Simulation summary

[r2SCAN+D3(BJ)] C10H7Cl2NO3S (P-1, #2): calculated smallest direct gap = 3.009 eV
[GW (G0W0 from HSE06)] Rb2ZnHgF6 (Fm-3m, #225): calculated smallest direct gap = 5.363 eV
[HSE06 hybrid DFT] potassium hexachlorocadmate (K4CdCl6) (R-3c, #167), -3% biaxial strain in the (0001) plane: calculated smallest direct gap = 5.568 eV, energy relative to the unstrained cell = 6.620 meV/atom, mean in-plane stress, positive in tension = -1.145 GPa
[HSE06 hybrid DFT] LiCd2InTe4 (I-42m, #121): calculated smallest direct gap = 2.004 eV, hole mass (harmonic mean over directions) = 0.302 m_e
[HSE06 hybrid DFT] cubic perovskite AlBiO3 (Pm-3m, #221): calculated smallest direct gap = 3.005 eV
[TASK] Sr2AgCuS2F2 (P-4m2, #115): calculated smallest direct gap = 2.394 eV
[DFT (PBEsol)] KCNO (Pbcm, #57): calculated smallest direct gap = 4.717 eV
[RS-DDH] C16H10ZnN4O2 (P-1, #2), -1.2% uniaxial strain along [100]: calculated smallest direct gap = 4.602 eV
[HSEsol] Hg3Zn3SSe5 (P3m1, #156), on the lattice of Hg3Cd3SSe5: calculated smallest direct gap = 0.317 eV
[RS-DDH] LiO2F (P42/ncm, #138): calculated smallest direct gap = 4.470 eV
[EV93] Pb2MgSe3 (Immm, #71), +2% biaxial strain in the (001) plane: calculated smallest direct gap = 1.489 eV
[DSH] alpha-PbO2-type tin dioxide (Pbcn, #60), -4.5% biaxial strain in the (100) plane, other dimensions held: calculated smallest direct gap = 5.136 eV, median energy of the optical transitions = 13.45 eV; vs measured: SnO2 (Pbcn): band gap = 3.74 eV (film, optical transmission)
[AM05] post-perovskite alumina, at 1.5 GPa: calculated smallest direct gap = 4.657 eV; vs measured: Al2O3 (sapphire, R-3c) at ambient pressure: band gap = 8.86 eV (perpendicular orientation)
[HSE06 hybrid DFT] Ag3AuHg2O8 (P-1, #2): calculated smallest direct gap = 2.006 eV
[DD-r2SCANH] cubic perovskite cesium cadmium fluoride: calculated smallest direct gap = 9.131 eV, median energy of the optical transitions = 17.92 eV
[r2SCAN+rVV10] C6H18Cl4P2Si (P21/c), at 0.5 GPa: calculated smallest direct gap = 4.846 eV
[BLYP] Mg4ZnSSe4 (P1, #1), -3% uniaxial strain along [001]: calculated smallest direct gap = 2.634 eV
[M06-HF] Au4InGaAl2S8 (Amm2): calculated smallest direct gap = 6.411 eV, median energy of the optical transitions = 11.83 eV
[HSE06 hybrid DFT] Sr2Cu2MgO2Se2 (I4/mmm, #139): calculated smallest direct gap = 2.400 eV, hole mass (harmonic mean over directions) = 0.603 m_e
[HSE06 hybrid DFT] Al7PSb6 (I-4m2, #119): calculated smallest direct gap = 1.444 eV
[rev-vdW-DF2] C12H6N2O2S2 (P21/c, #14), at 6 GPa: calculated smallest direct gap = 0.860 eV
[DD-RSH-CAM] LaCuS2 (P63/mmc, #194): calculated smallest direct gap = 4.326 eV, median energy of the optical transitions = 7.867 eV
[DFT-LDA] Na2CrO4 (R-3): calculated smallest direct gap = 2.903 eV
[rSCAN] Ge2N2O (Cmc21, #36), +1.12% shear strain between [100] and [010]: calculated smallest direct gap = 3.527 eV
[r2SCAN meta-GGA] Sr2PtH4 (I4/mmm, #139): calculated smallest direct gap = 1.497 eV
[CAM-B3LYP] monoclinic Ba2BiTaO6, +3% biaxial strain in the (010) plane: calculated smallest direct gap = 6.422 eV; vs measured: Ba2BiTaO6 (R-3): band gap = 3.2 eV (film, 40 nm, optical absorption)
[GW (G0W0 from PBE)] CSe2 (Pa-3), at 2 GPa: calculated smallest direct gap = 3.660 eV
[LAK] LaAlSiO5 (C2/c, #15): calculated smallest direct gap = 5.624 eV
[HSE06+D3] AuAsS (Pca21), +3% biaxial strain in the (001) plane: calculated smallest direct gap = 1.375 eV, energy relative to the unstrained cell = 12.38 meV/atom, mean in-plane stress, positive in tension = 2.902 GPa
[DD-r2SCANH] Cd3ZnS4 (P-43m, #215): calculated smallest direct gap = 2.746 eV
[r2SCAN50] C2H8MgN2O4Te2 (P21/c), at 8 GPa: calculated smallest direct gap = 5.663 eV
[HSE06 hybrid DFT] Ge4Si3 (R3m, #160): calculated smallest direct gap = 1.343 eV